Computed values

When Nb2SnTi3O13 in P2/m is calculated with r2SCAN+U, the theoretical density is 4.37 g/cm3 and the decomposition energy (negative if stable) is 54 meV per atom.
We ran r2SCAN+rVV10 on MoW3Pd2Zn2S16 in Cmm2 and found that its total magnetic moment per atom is 0.00 μB per atom.
We ran r2SCAN+U on α-manganese orthogermanate and found that its atomic volume is 12.2 Å³ per atom.
We ran r2SCAN's harmonic phonons, and in part a learned potential's expansion of a structure that it relaxed and DFT didn't on chalcopyrite CuAlS2 in I-42d and found that its zero-point renormalization of the band gap (r2SCAN phonons) is -83 meV, its ΔE_g(300 K) vs. the clamped-nuclei gap (r²SCAN phonons) is -122 meV and its dE_g/dT near 300 K (r2SCAN phonons) is -0.429 meV/K.
We ran r2SCAN on Bi2SrO4 in I4/mmm and found that its G-modulus is 23 GPa and its Young's modulus of elasticity is 58 GPa.
When PtCs2Te3 in P21/m is calculated with r2SCAN+rVV10, the total magnetic moment per atom is 0.00 μB per atom.
We ran r2SCAN+U+rVV10 on V2Mn23O50 in C2/m and found that its atomic volume is 10.5 Å³ per atom.
We ran r2SCAN on Y2TiN2Se2 in I41/acd and found that its total magnetic moment per atom is 0.00 μB per atom.
When TaCaN2 in P63/mmc is calculated with r2SCAN, the formation enthalpy is -1.38 eV atom⁻¹. When TaCaN2 (R-3m) is measured, the formation enthalpy is -643.7 kJ/mol, or -1.668 eV/atom (powder, high-temperature oxide melt drop solution calorimetry).
We ran G0W0 with spin-orbit coupling on scandium zirconate in P-1 and found that its calculated E_gap is 6.40 eV.
We ran r2SCAN on VScMnO4 in P4122 and found that its calculated E_gap is 0.29 eV.
We ran r2SCAN on the (1 0 0) aluminum arsenide surface in P42/mnm and found that its E_surf is 0.59 J m-2.
When FeAlCrO4 in P4122 is calculated with r2SCAN+U, the atomic volume is 10.1 Å³ per atom.
We ran rev-vdW-DF2 on silver(I) fluoride in Cmcm and found that its theoretical density is 6.86 g/cm3 and its decomposition energy (negative if stable) is 58 meV per atom. In the lab, AgF (rock salt (B1), Fm-3m) shows a density of 7.076 g/cm³.
When SnLa2O in P3121 is calculated with r2SCAN, the bulk modulus K is 60 GPa.
We ran r2SCAN on Ti2O2N in P-3m1 and found that its calculated E_gap is 0.00 eV.